First-principles data

With WC, we obtain for NiWF6 (R-3) a cell volume per atom of 13 Å³/atom. With r2SCAN+SOC, we obtain for ordered SrGa1.5Al0.5 (P-6m2) a cell volume per atom of 26 Å³/atom. Calculations on Mo2AsP (Pmn21) with PET-MAD-S 1.6 (machine-learned potential) yield a minimum optical phonon frequency ω_min at the Γ point (imaginary modes negative) of 143.6 cm-1. Calculations on AcCuTeO6 (P312) with HSE yield an a-axis lattice constant of 5.157 Å, a unit-cell edge length c of 5.394 Å, a density of 6.873 g/cm^3, an average distance from each atom to its closest neighbor of 1.992 Å, a shortest bond length from O to its first coordination sphere of 1.917 Å and a largest O–ligand distance in the first coordination shell of 1.981 Å. Calculations on ScCuO2 (C2/m) with HSE yield an a-axis lattice constant of 5.582 Å, a length of lattice vector b of 3.223 Å, a unit-cell edge length c of 5.982 Å, a density of 4.563 g/cm^3, an average distance from each atom to its closest neighbor of 1.903 Å and a mean separation ⟨d⟩ between scandium and its 6 closest neighbors of 2.117 Å. Calculations on PbSnTe2 (R3m) with HSE yield a cell volume per atom of 35 Å³/atom. Calculations on WReSSe3 (Pmn21) with r2SCAN+rVV10 yield an a-axis lattice constant of 3.226 Å, a length of lattice vector b of 5.705 Å, a unit-cell edge length c of 12.95 Å, a density of 8.907 g/cm^3, an average distance from each atom to its closest neighbor of 2.442 Å and a mean separation ⟨d⟩ between sulfur and its 3 closest neighbors of 2.386 Å. With PET-OMat-S (machine-learned potential), we obtain for Zr4Sn2CN (P-3m1) a bulk modulus B of 129 GPa. Calculations on MoP2 (Cmc21) (-0.5% uniaxial strain along [100]) with HSE (remark: without LO-TO splitting) yield a highest-frequency Γ mode without LO–TO splitting of 559 cm-1. Calculations on 1T-chromium ditelluride with HSE yield a net magnetic moment μ of 0.9 μB per atom. As measured, it has a saturation moment per atom of 0.5667 μB. With PET-OMat-S (machine-learned potential), we obtain for Ni6TaSb (Cmmm) a polycrystalline shear modulus in the Voigt-Reuss-Hill approximation of 71.30 GPa, a Young's modulus (Voigt–Reuss–Hill average) of 190.1 GPa, a Poisson's ratio (Voigt–Reuss–Hill average) of 0.333, a longitudinal acoustic velocity (polycrystalline average) of 5.135 km/s, a v_t (polycrystal) of 2.568 km/s and a Θ_D (elastic) of 368.9 K. Calculations on Y2Ag2Se3S (Cm) (at 2 GPa) with optB88-vdW yield a cell volume per atom of 24 Å³/atom. With HSE, we obtain for KAg2CuO2 (I4/mmm) (lattice fixed to that of KNa2CuO2) (remark: doubtful) a theoretical E_gap of 0.8 eV. Calculations on LaScIn2N4 (C2/m) (lattice fixed to that of YScIn2N4) with DD-r2SCANH yield a theoretical E_gap of 2.7 eV. With r2SCAN-L, we obtain for Al4PAs2Sb (P-4m2) an effective mass of electrons of 0.32 m0. Calculations on BeCd4SSe4 (Imm2) with GGA-PBEsol (remark: without LO-TO splitting) yield a highest-frequency Γ mode without LO–TO splitting of 460 cm-1.